First-principles data

Compound	Space group	Functional	Remark	Average volume per atom [Å^3/atom]	experiment
1T-HfTe2	P-3m1	PBE0	-	33.1	-
hcp holmium	-	vdW-DF2	-	32.6	volume 31.12 Å³/atom (diffraction)
yttrium nickel borocarbide	I4/mmm, #139	HSEsol	-	10.4	-
molybdenum(III) sulfide	P21/m, #11	rev-vdW-DF2	-	16.4	volume 16.48 Å³/atom (diffraction)
antifluorite dirubidium oxide	-	HSEsol	-	24.5	volume 25.52 Å³/atom (diffraction)
Rb2In2Te6O16	P-1, #2	DFT-r2SCAN	-	17.8	volume 17.27 Å³/atom (298 K, diffraction)
GaMnFe2	Fm-3m, #225	DFT-PBEsol	-	11.1	-
ZnNa2Ge2Se6	I4/mcm, #140	r²SCAN-L	-	26.4	volume 25.62 Å³/atom (293 K, diffraction)
Re2O7	P212121	DFT (LDA)	-	13.1	volume 14.38 Å³/atom (diffraction)
V4O7	P-1	PBE0	-	10.1	volume 9.82 Å³/atom (diffraction)
Zn2MoO7Se	P21, #4	PBE+D3	D3 may have made this false	14.1	volume 13.87 Å³/atom (293 K, diffraction)
MnCoNiLi3O6	C2, #5	revPBE+D3	-	8.2	-
AuCdCsS2	Cmme, #67	vdW-DF-cx	-	27.3	volume 27.93 Å³/atom (diffraction)
B33 NiZr	-	PBE+D3	-	16.2	volume 16.65 Å³/atom (diffraction)
iron thiophosphate	C2/m, #12	DFT-PBE	-	22.4	volume 19.73 Å³/atom (diffraction)
natalyite (VNaSi2O6)	-	MS2	-	10.7	volume 10.67 Å³/atom (296 K, diffraction)
α-dimanganese silicate	-	DFT (LDA)	-	10.8	volume 11.62 Å³/atom (diffraction)
penroseite (nickel diselenide)	-	HSE06+D3	D3 may have made this false	17.8	volume 17.67 Å³/atom (diffraction)
SnCdNa2S4	C2, #5	DFT-r2SCAN	-	26.8	-
1T-TiS2	P-3m1	PET-MAD (a learned potential that was trained on r²SCAN), at its own relaxed structure and not DFT's	-	20.4	volume 18.96 Å³/atom (diffraction)
neodymium dititanate	P21, #4	PBE0	-	12.3	volume 12.26 Å³/atom (293 K, diffraction)
V2ZnBa2O8	P21/c, #14	revTPSS	-	15.3	volume 15.12 Å³/atom (diffraction)
EuF3	Pnma	PBE0	-	12.8	volume 12.74 Å³/atom (diffraction)
YbAgGe	P-62m	DFT (LDA)	-	19.1	volume 19.81 Å³/atom (diffraction)